| crystal | space group | system | method | remark | result | measured |
|---|---|---|---|---|---|---|
| Mg3CdZn4S8 | Pm | - | HSE06@PBE | - | calculated minimum vertical band gap 3.228 eV | - |
| Co1 Gd1 Sn4 | Pmma, No. 51 | - | PBE+U | - | average volume per atom 24 Å³/atom | - |
| Al1 Ga2 N3 | P3m1, No. 156 | P3m1-type order, 17% pairs of dissimilar atoms | GW (G0W0@PBEsol) | - | calculated minimum vertical band gap 3.686 eV | Al1 Ga2 N3 (alloy, P63mc): band gap 4.09 eV (film, photoluminescence peak) |
| O5 Sb1 Ta1 | Pm, No. 6 | - | GW (G0W0@PBE) | - | calculated bandgap 2.6 eV | - |
| ordered W0.5Mo0.5Si2 | P2, No. 3 | (010) biaxial strain, ε = -1.6% | PBEsol | - | E_strained − E_unstrained 11.95 meV atom⁻¹; mean biaxial stress (tension positive) -9.163 GPa | - |
| H2 In1 K1 O2 | Amm2, No. 38 | - | WC | - | calculated minimum vertical band gap 1.287 eV | - |
| ordered Mg0.5Zn0.5O | P3m1, No. 156 | (0001) biaxial strain, ε = +2.4% | HSE06@PBE | - | calculated bandgap 3.4 eV | Mg0.5Zn0.5O (alloy): band gap 4.5 eV (film) |
| Ga1 N2 Y1 | P3m1, No. 156 | - | PET-OMAD-S (machine-learned potential) | - | C44 30.11 GPa; Voigt-Reuss-Hill Poisson ratio ν_VRH 0.377; vL (polycrystal) 5.791 km s⁻¹; isotropic aggregate VS 2.576 km s⁻¹; Debye temperature (elastic) 353.8 K | - |
| As3 Ga3 H2 | - | ultrathin sheet | r²SCAN | doubtful | IP 3.8 eV | - |
| Hf3S4Se2 | - | sheet, +0.75% biaxial strain in its plane | WC | doubtful | electron effective mass 0.42 m_e | - |
| K2TeBrF6 | Fm-3m | at 4 GPa | r²SCAN | - | electronic DOS in a window of about ±0.2 eV centered on the Fermi energy 0.315 states/eV per atom | - |
| B4 Co1 Fe2 Ni1 | Pm, No. 6 | - | LDA | - | enthalpy of formation -0.5 eV/atom | - |
| ScF3 (scandium(III) fluoride) | Fm-3m, No. 225 | - | PET-OMAD-S (machine-learned potential) | without LO-TO splitting | highest Γ-point phonon frequency 451 cm^-1 | ScF3 (Pm-3m): highest zone-centre phonon 520 cm⁻¹ (powder, infrared absorption band) |
| Hg3 S2 Se1 | P3m1, No. 156 | - | PBEsol | doubtful | C44 12.93 GPa; Voigt-Reuss-Hill Poisson ratio ν_VRH 0.385; vL (polycrystal) 3.126 km s⁻¹; isotropic aggregate VS 1.351 km s⁻¹; Debye temperature (elastic) 152.1 K | - |
| Hf2 O8 Si1 W1 | P3, No. 143 | keeping the WGe2SiO8 lattice | PBEsol | - | calculated bandgap 0.0 eV | - |
| Cr4GaTlC2 | P-6m2 | - | LDA | - | calculated bandgap 0.0 eV | - |
| ordered W0.5Mo0.5Te2 | Cm, No. 8 | pressure: 1 GPa | PBE+D3(BJ) | - | a 13.70 Å; unit-cell parameter b 3.493 Å; c-axis length 6.051 Å; crystal density 9.164 g/cm3; avg. NN distance rNN 2.713 Å; shortest Te–neighbor distance in the first coordination shell 2.711 Å | - |
| ordered ZnSe0.5S0.5 | P-4m2, No. 115 | - | SCAN | - | average volume per atom 21 Å³/atom | - |
| ordered TiS0.5Se1.5 | - | ultrathin sheet, +1.5% in-plane uniaxial strain perpendicular to the shortest lattice vector, other dimensions fixed | r²SCAN | - | WF 5.4 eV | - |
| AuPdSn2 | P3m1 | - | PET-OMat-S (machine-learned potential) | - | Voigt–Reuss–Hill shear modulus 14.62 GPa; VRH Young's modulus 41.29 GPa; C11 85.98 GPa; C12 75.22 GPa; C13 67.33 GPa; C33 124.1 GPa | - |
| PbS | Cmcm | - | SevenNet-0 (machine-learned potential) | doubtful: it includes the strain energy of another functional's geometry | enthalpy of formation -0.5 eV/atom | PbS (Fm-3m): formation enthalpy -100.4 kJ/mol, or -0.5203 eV/atom (298 K) |
| ordered Hf0.5Zr0.5Pt2 | F-43m, No. 216 | - | PBEsol | - | average volume per atom 17 Å³/atom | - |
| ordered Na0.75Li0.25S | P3m1, No. 156 | (0001) biaxial strain, ε = -2% | LDA | - | calculated minimum vertical band gap 0.978 eV | - |
| GeHfO4 | Cmmm | - | MACE-MPA-0+D3(BJ) (machine-learned potential) | - | enthalpy of formation -2.8 eV/atom | - |